As measured, Nd2NiO4 (I4/mmm) at ambient pressure has a = 3.854, c = 12.214 Å (diffraction). According to DFT (PBE), Nd2NiO4 (I4/mmm) (P = 3 GPa) (remark: not the ground state) has a cell length a of 3.762 angstrom, a cell parameter along the c axis of 12.39 angstrom, a density of 7.786 g/cm3, a mean nearest-neighbor separation of 2.087 angstrom, a shortest Nd–neighbor distance in the first coordination shell of 2.275 angstrom and a maximum first-shell bond length around neodymium of 2.706 angstrom.
Experimentally, LuTaO4 (phase not stated) has a density of 9.75 g/cm³. At the DFT (PBEsol) level, LuTaO4 (P-4m2) shows a cell length a of 3.528 angstrom, a density of 10.72 g/cm3, a mean nearest-neighbor separation of 2.067 angstrom, a shortest O–neighbor distance in the first coordination shell of 2.011 angstrom and a maximum first-shell bond length around oxygen of 2.537 angstrom.
At the DFT (r2SCAN) level, Ta3VSe10 (Amm2) (at 1.5 GPa) shows a cell length a of 8.538 angstrom, a lattice parameter b of 8.579 angstrom, a cell parameter along the c axis of 11.71 angstrom, a density of 5.358 g/cm3, a mean nearest-neighbor separation of 2.356 angstrom and a shortest Se–neighbor distance in the first coordination shell of 2.266 angstrom.
According to PBE+D3(BJ), W3ReS2Se6 (Pm) ((001) in-plane biaxial strain of +1.5%) has a cell length a of 5.690 angstrom, a lattice parameter b of 3.267 angstrom, a cell parameter along the c axis of 12.56 angstrom, a density of 9.075 g/cm3, a mean nearest-neighbor separation of 2.490 angstrom and a shortest S–neighbor distance in the first coordination shell of 2.425 angstrom.
At the DFT (PBEsol) level, WGeSi (I4mm) ((001) in-plane biaxial strain of -3%) shows a cell length a of 3.155 angstrom, a cell parameter along the c axis of 8.123 angstrom, a density of 11.69 g/cm3, a mean nearest-neighbor separation of 2.592 angstrom, a shortest W–neighbor distance in the first coordination shell of 2.574 angstrom and a maximum first-shell bond length around tungsten of 2.777 angstrom.
At the DFT (PBEsol) level, MnFe2Ni (C2/m) (+2% biaxial strain in the (001) plane) (remark: doubtful) shows a cell length a of 8.326 angstrom, a lattice parameter b of 2.478 angstrom, a cell parameter along the c axis of 4.201 angstrom, a density of 8.798 g/cm3, a mean nearest-neighbor separation of 2.432 angstrom and a shortest Ni–neighbor distance in the first coordination shell of 2.439 angstrom.
At the DFT (PBEsol) level, SnSi9C2 (Cm) (-3% strain applied along the [010] axis) shows a cell length a of 12.27 angstrom, a lattice parameter b of 3.482 angstrom, a cell parameter along the c axis of 10.45 angstrom, a density of 3.237 g/cm3, a mean nearest-neighbor separation of 2.078 angstrom and a shortest C–neighbor distance in the first coordination shell of 1.911 angstrom.
According to DFT (r2SCAN), AgAlSSe (Cc) has a cell length a of 8.280 angstrom, a lattice parameter b of 8.295 angstrom, a cell parameter along the c axis of 6.674 angstrom, a density of 4.481 g/cm3, a mean nearest-neighbor separation of 2.363 angstrom and a ∠(a, c) of the conventional cell of 127.3 degrees.